Computed values

LDA run on Pt4B3 (space group C2/c, no. 15) (remark: doubtful: it includes the strain energy of another functional's geometry) finished: E_form = -0.06 eV atom⁻¹
r²SCAN run on Ni4SiGe3 (space group Pm, no. 6) finished: density of electronic states g(E) within roughly 0.2 eV on either side of the Fermi level = 0.249 states/eV per atom
PBE run on Ti4Al2CN (space group P-3m1, no. 164), +1.5% equibiaxial strain in (0001) finished: density of electronic states g(E) within roughly 0.2 eV on either side of the Fermi level = 0.443 states/eV per atom, total energy per atom referenced to zero strain = 4.953 meV per atom, ⟨σ∥⟩ (tension positive) = 4.202 GPa
PBEsol run on NaSbO2 (space group P4mm, no. 99), under biaxial strain of +2% in the (110) plane, other dimensions fixed finished: softest optical mode frequency at q = 0 (negative if unstable) = 177.7 cm⁻¹
PBE+U run on rhombohedral ScCuO2, shear strain of +1.5% between the [11-20] and [1-100] directions finished: total energy per atom referenced to zero strain = 0.640 meV per atom, σ_shear = 1.042 GPa
PBE run on LiSbSe2 (space group R-3m) finished: hole eff. mass (directional harmonic avg.) = 0.703 m_0
PBE+D3(BJ) run on InB5N6 (space group P3m1) finished: density of electronic states g(E) within roughly 0.4 eV on either side of the Fermi level = 0.140 states/eV per atom
PBE+D3(BJ) run on WZrS3Se (space group P3m1, no. 156), at the lattice parameters of WMoS3Se finished: computed band gap = 0.00 eV
mBJ run on In8Te2Se3S3 (space group Cm, no. 8) finished: computed lowest direct bandgap = 1.254 eV
r²SCAN run on Zn3In (space group I4/mmm, no. 139) finished: mass density = 7.508 g/cm^3, mean distance to the closest neighbouring atom = 2.892 angstrom, lattice constant a = 4.111 angstrom, c-axis length = 8.139 angstrom, average of the 12 shortest interatomic distances from the In site = 2.897 angstrom
MACE-MPA-0 (machine-learned potential) run on Ga2Al3As5 (space group I-4m2, no. 119) finished: mean atomic volume = 23.5 Å³/atom
PBEsol run on HfZr2O6 (space group P-3m1, no. 164), pressure: 4 GPa finished: hole eff. mass (directional harmonic avg.) = 0.700 m_0
PBE run on Sr2TiZnO6 (space group P4/mmm, no. 123) (remark: doubtful: it includes the strain energy of another functional's geometry) finished: E_form = -2.28 eV atom⁻¹
r²SCAN run on HgZn3S3Se (space group P3m1, no. 156) (remark: without LO-TO splitting) finished: maximum zone-center phonon frequency (no LO-TO splitting) = 336 cm⁻¹
r2SCAN+D3(BJ) run on InAl3O6 (space group R-3) finished: hole eff. mass (directional harmonic avg.) = 1.960 m_0
GW (G₀W₀@PBE) run on B1 AlN, -1.6% equibiaxial strain in (111) finished: computed band gap = 6.26 eV [measured: unstrained AlN (wurtzite, P63mc): band gap 6.2 eV (298 K)]
LAK run on Sn5Ge3 (space group P-43m, no. 215), -1.2% equibiaxial strain in (001) finished: computed band gap = 0.00 eV
PBEsol run on CoBi2SnO6 (space group R3, no. 146) finished: net spin moment = 0.30 μB per atom
GW (G₀W₀@PBE) run on Sn3S2Se4 (space group R3, no. 146), pressure: 1 GPa finished: computed band gap = 0.90 eV
PBE run on CrMn2GaN (space group P4/mmm, no. 123), -3% equibiaxial strain in (001) finished: density of electronic states g(E) within roughly 0.2 eV on either side of the Fermi level = 0.738 states/eV per atom, electron spin polarization in an energy window around EF = -12.36 %, largest on-site spin moment = 1.780 μ_B
PBEsol run on HfZrW2Si2 (space group P-62m, no. 189) (remark: doubtful) finished: density of electronic states g(E) within roughly 0.4 eV on either side of the Fermi level = 0.814 states/eV per atom
MACE-MPA-0 (machine-learned potential) run on LiSbTe2 (space group C2) finished: E_form = -0.44 eV atom⁻¹
PBEsol run on Cs2PbZnBr6 (space group P4/mmm) finished: electron effective mass m* = 0.35 m_0
PBEsol run on La2CoNi (space group R3m, no. 160), pressure: 2 GPa finished: density of electronic states g(E) within roughly 0.2 eV on either side of the Fermi level = 1.220 states/eV per atom
r²SCAN run on HfZrTi2Se8 (space group Pmm2) (remark: doubtful: the average over energy may be far from the value at the Fermi level itself, and can even change the other way) finished: density of electronic states g(E) within roughly 0.4 eV on either side of the Fermi level = 0.245 states/eV per atom
r²SCAN run on Zr2Nb3N5 (space group R-3m, no. 166) finished: density of electronic states g(E) within roughly 0.2 eV on either side of the Fermi level = 0.417 states/eV per atom
PBE run on Cu2CdZnO4 (space group Pm, no. 6) finished: net spin moment = 0.06 μB per atom
PBE run on Sn2PbS3 (space group P-3m1, no. 164) finished: mean atomic volume = 25.7 Å³/atom
PET-OMat-S (machine-learned potential) run on rutile GeO2 (space group P42/mnm), on the lattice of VO2 (remark: doubtful: it relaxed to a cell whose proportions differ from the given one's by over 8%) finished: Hill-averaged shear modulus GH = 102.1 GPa, polycrystalline Young's modulus (Hill) = 250.7 GPa, c11 = 213.0 GPa, c12 = 95.17 GPa, c13 = 118.2 GPa, c33 = 328.6 GPa [measured: unstrained GeO2 (P42/mnm): C11 337.2 GPa (single crystal, ultrasonics), C12 188.2 GPa (single crystal, ultrasonics), C13 187.4 GPa (single crystal, ultrasonics); unstrained GeO2 (rutile structure, P42/mnm): C33 599.4 GPa (298 K); unstrained GeO2 (tetragonal, P42/mnm): shear modulus 150 GPa (isotropic average), Young's modulus 378 GPa]
r2SCAN+rVV10 run on W2S3Se (space group P3m1, no. 156) finished: mean atomic volume = 18.7 Å³/atom
GW (G₀W₀@PBE) run on BaSrTi2O6 (space group Amm2) finished: computed band gap = 3.33 eV [measured: Ba0.5Sr0.5TiO3 (alloy, Pm-3m): optical gap 3.96 eV (film)]
r²SCAN run on Hf3ZrO8 (space group Amm2, no. 38), under biaxial strain of +1.6% in the (100) plane, other dimensions fixed finished: ⟨σ∥⟩ (tension positive) = 6.110 GPa